DFT results

## Sn$_2$Sc$_6$SiTe$_3$ (No. 12), at 0.5 GPa
PBEsol results
density of states within about 0.4 eV of the Fermi level: 0.344 states/eV per atom

## GaZn$_2$Ir$_4$Mg (No. 123)
MACE-MPA-0 (machine-learned potential) results
lowest optical phonon at the zone centre (negative if imaginary): 60.18 cm⁻¹

## Mo$_4$NbAl (No. 164)
PBEsol results
density of states within about 0.2 eV of the Fermi level: 0.813 states/eV per atom
shear modulus (Hill average): 77.74 GPa
Young's modulus (Hill average): 209.1 GPa
elastic constant C11: 340.8 GPa
elastic constant C12: 188.7 GPa
elastic constant C13: 148.3 GPa

## CdGeP$_2$ (No. 115)
PBEsol results
remark: without LO-TO splitting
highest zone-center phonon frequency: 360 cm-1

## Ag$_4$NaBr$_5$ (No. 139), on the lattice of NaAg4Cl5
GFN1-xTB (tight binding) results
theoretical smallest direct gap: 2.795 eV

## Mg2CdZnSe4 (Cm)
PBEsol results
volume: 26 Å³/atom

## Pt3Pd (I4/mmm), +3% biaxial strain in the (001) plane
rMS-RPBEl results
volume: 15 Å³/atom

## LaYHgZn (F-43m)
PET-OMat-S (machine-learned potential) results
bulk modulus: 50 GPa

## TaNi6Cd (P4/mmm)
MACE-MPA-0 (machine-learned potential) results
volume: 13 Å³/atom

## IrY$_2$Si (No. 38)
HSE06 results
remark: without LO-TO splitting
highest zone-center phonon frequency: 336 cm-1

## tetragonal scheelite BiVO4 (I41/a), -1% uniaxial strain along [001]
evGW0@r2SCAN results
theoretical smallest direct gap: 3.813 eV

## In$_2$AgSc$_3$ (No. 123)
HSE06 results
volume: 22 Å³/atom

## AlCoMn$_2$ (No. 216), -1% uniaxial strain along [001]
r2SCAN results
net magnetic moment: 2.0 μB/atom
expt.: unstrained AlCoMn2 (F-43m): saturation moment per atom = 0.4825 μB (polycrystal, spontaneous magnetisation from isotherms at 2 K up to 10 T)

## RbKGeAs$_2$ (No. 46)
PET-MAD-S 1.6 (machine-learned potential) results
transverse speed of sound in a polycrystal: 1.683 km/s
elastic Debye temperature: 175.2 K

## AlInPSb (No. 160), -1.2% uniaxial strain along [1-100]
PBEsol results
volume: 27 Å³/atom

## Ti$_3$SiN$_2$ (No. 194)
PET-MAD-S 1.6 (machine-learned potential) results
lowest optical phonon at the zone centre (negative if imaginary): 92.11 cm⁻¹

## ThRb$_2$Cl$_4$IBr (No. 8), on the lattice of Cs2ThCl4IBr
PET-OMat-S (machine-learned potential) results
remark: without LO-TO splitting
highest zone-center phonon frequency: 276 cm-1

## MgSiPSb (No. 24), on the lattice of MgSiPAs
r2SCAN+D4+SOC results
theoretical band gap: 0.6 eV

## W$_5$Ti$_3$ (No. 229)
PET-MAD-S 1.6 (machine-learned potential) results
formation energy: 0.0 eV/atom

## Tl$_2$MgSiSe$_4$ (No. 121), +2% biaxial strain in the (001) plane, other dimensions held
CAM-B3LYP results
theoretical smallest direct gap: 3.654 eV

## Mg$_2$K$_2$SbP (No. 99), 1 + 1 superlattice
PBEsol results
volume: 28 Å³/atom

## Al$_3$GaN$_4$ (No. 215), +0.75% biaxial strain in the (111) plane
r2SCAN-L results
energy relative to the unstrained cell: 1.627 meV/atom
mean in-plane stress, positive in tension: 3.639 GPa

## orthorhombic SnS (No. 62), +1% biaxial strain in the (100) plane
HSE06 results
theoretical band gap: 1.5 eV
expt.: unstrained SnS (orthorhombic (GeS-type, Pnma)): band gap = 1.16 eV (single crystal, 20 K, x-polarised optical absorption)

## CuLaO$_2$ (No. 194), +0.5% biaxial strain in the (0001) plane
r2SCAN results
strain normal to the (0001) plane: -0.377 %

## ZnPtHfSc (No. 99)
PET-OMAD-S (machine-learned potential) results
volume: 18 Å³/atom

## Ag$_2$SiSe$_3$ (No. 44)
r2SCAN results
remark: doubtful: the gap is so narrow that the bands may be crossed or inverted
theoretical smallest direct gap: 0.202 eV

## CO2 (R-3m), at 6 GPa
r2SCAN+D3(BJ) results
remark: without LO-TO splitting
highest zone-center phonon frequency: 2355 cm-1
expt.: CO2 (alpha-CO2 (cubic), Pa-3): highest zone-centre phonon = 2344 cm⁻¹ (film, 65 K, infrared transmission spectroscopy)

## Y2InS (R-3m)
optB88-vdW results
remark: doubtful
mean Fermi velocity: 4.250 10⁵ m/s

## Sc$_3$C (No. 193)
SevenNet-0 (machine-learned potential) results
formation energy: -0.3 eV/atom

## In$_3$AlAs$_2$Bi$_2$ (No. 156), on the lattice of In3AlAs2Sb2
PBEsol results
density of states within about 0.2 eV of the Fermi level: 0.146 states/eV per atom

## PdPtMg$_2$ (No. 139)
PET-MAD-S 1.6 (machine-learned potential) results
remark: doubtful: it relaxed to a cell whose proportions differ from the given one's by over 8%; without LO-TO splitting
highest zone-center phonon frequency: 298 cm-1

## SnAlS$_2$ (No. 166)
PET-OMAD-S (machine-learned potential) results
lowest optical phonon at the zone centre (negative if imaginary): -80.75 cm⁻¹